[r2SCAN] rutile PbO₂, uniaxially strained by -3% along [001] (remark: without LO-TO splitting): ω_max(Γ) = 641 1/cm [experiment: unstrained PbO2 (P42/mnm): highest zone-centre phonon = 653 cm⁻¹ (Raman)]
[MACE-MPA-0 (machine-learned potential)] tetragonal SrFeCdBi [I4/mmm] (remark: without LO-TO splitting): ω_max(Γ) = 180 1/cm
[PET-OMat-S (machine-learned potential)] monoclinic CrNbC [P2/m] (remark: without LO-TO splitting): ω_max(Γ) = 719 1/cm
[PBE+D3(BJ)] rhombohedral BiScSeTe₂ [R3m] (remark: without LO-TO splitting): ω_max(Γ) = 236 1/cm
[PBEsol] NiZnSe2 [R-3m], -2.4% biaxial strain in the (0001) plane (remark: without LO-TO splitting): ω_max(Γ) = 231 1/cm
[PBEsol] HfO2 [Pca21], +2% uniaxial strain along [100], other dimensions held (remark: without LO-TO splitting): ω_max(Γ) = 724 1/cm [experiment: unstrained HfO2 (P21/c): highest zone-centre phonon = 773 cm⁻¹ (Raman scattering)]
[MACE-MPA-0 (machine-learned potential)] cubic AuSiAs [F-43m] (remark: without LO-TO splitting): ω_max(Γ) = 154 1/cm
[PET-MAD-S 1.6 (machine-learned potential)] hexagonal Sc₂F₃Cl₃ [P-6m2] (remark: without LO-TO splitting): ω_max(Γ) = 418 1/cm
[PET-OMat-S (machine-learned potential)] cubic Rb₄RuS₄ [P-43m] (remark: without LO-TO splitting): ω_max(Γ) = 353 1/cm
[PET-OMat-S (machine-learned potential)] hexagonal LaCu₂ [P6/mmm] (remark: without LO-TO splitting): ω_max(Γ) = 177 1/cm
[PET-OMat-S (machine-learned potential)] tetragonal NaAlSi [P4/nmm] (remark: without LO-TO splitting): ω_max(Γ) = 375 1/cm
[CHGNet 0.3.0 (machine-learned potential)] tetragonal InGa₂As₃ [I-4m2] (remark: without LO-TO splitting): ω_max(Γ) = 180 1/cm
[PBEsol] Ga2AlSbAs2 [P3m1] (remark: without LO-TO splitting): ω_max(Γ) = 360 1/cm
[PBEsol] cubic Na₂Cd₃Se₄ [P-43m] (remark: without LO-TO splitting): ω_max(Γ) = 264 1/cm
[PBE] ScAlN2 [R-3m] (remark: without LO-TO splitting): ω_max(Γ) = 668 1/cm
[PBE+D4] GaAlAsSb [R3m] (remark: without LO-TO splitting): ω_max(Γ) = 363 1/cm